Benchmark for chalcopyrite ZnGeP2 (I-42d)

Hole mobility at 300 K: calculated: PBEsol on HSE06 bands+SOC 449.3 cm²/(V s); AMSET without the carriers' screening of phonons (r²SCAN's bands fitted to HSE06's, with spin-orbit coupling) 435 cm²/(V s) | experiment: 20 cm²/(V s) (295 K)
Band gap: calculated: r²SCAN0 2.69 eV; PBE+U 1.21 eV; LDA 1.09 eV; r2SCAN 1.43 eV; PBE 1.14 eV; PBE0, on the r²SCAN structure 2.54 eV; GW (G₀W₀@r²SCAN) 1.94 eV; r²SCANh 1.92 eV; HSE06 1.91 eV; MS-PBEl 1.56 eV; PBEsol 1.07 eV; G₀W₀@r²SCAN, on the r²SCAN structure 1.99 eV; mBJ 1.88 eV; QSGW with the vertex, on the r²SCAN structure 2.08 eV | experiment: 2.2 eV (chalcopyrite, 298 K); 2.0 eV (single crystal, absorption edge and electroreflectance); 2.1 eV (single crystal, 300 K); 2.05 eV (experimental pseudodirect gap quoted from Landolt-Börnstein)
Melting point: calculated: PBEsol 1032 K | experiment: 1295 K; 1027 °C, or 1300 K (chalcopyrite); 1025 °C, or 1298 K (chalcopyrite)
Density: calculated: PBEsol 4.213 g/cm³; HSE06 4.13 g/cm³; HSEsol 4.24 g/cm³; r²SCANh 4.18 g/cm³; PBE 4.049 g/cm³; LDA 4.322 g/cm³; r2SCAN 4.17 g/cm³; HSE06+D3 4.28 g/cm³; r²SCAN+rVV10 4.21 g/cm³ | experiment: 4.17 g/cm³ (chalcopyrite); 4.152 g/cm³ (chalcopyrite, X-ray); 4.175 g/cm³ (chalcopyrite); 4.04 g/cm³ (chalcopyrite, 298 K)
Bulk modulus: calculated: revPBE, under hydrostatic pressure 69.8 GPa; PBE 74.4 GPa; r²SCAN+D3, under hydrostatic pressure 87.8 GPa; r²SCAN+D4 86.9 GPa; MACE-MPA-0 (machine-learned potential) 74.92 GPa; HSE06+D3 91.5 GPa; HSE06 83.06 GPa; r2SCAN 84.38 GPa; PBE0 84.5 GPa; PBEsol, under hydrostatic pressure 83.4 GPa; PET-OMat, Reuss's bound at 300 K, on a structure that the potential relaxed and DFT didn't 72.3 GPa; BEEF-vdW 71.4 GPa; LDA 89 GPa; r²SCAN+D3 87.7 GPa | experiment: 79 GPa (energy-dispersive x-ray diffraction in a diamond anvil cell)
Electronic dielectric constant: calculated: r²SCAN+rVV10 with independent particles and HSE06's gap 9.93; LDA 12.3; HSE06 9.63; PBEsol 12.3; r²SCAN, on the r²SCAN+D4 structure 10.5; r2SCAN 10.56; r²SCAN with independent particles and r²SCAN's gap 10.82; PBE0 9.43; PBE 12.3; r²SCAN+D3(BJ) 10.48; r²SCAN shifted to the HSE06 gap 9.96; HSEsol 9.75; B3LYP 9.94; BLYP 13.2 | experiment: 10.07 (chalcopyrite)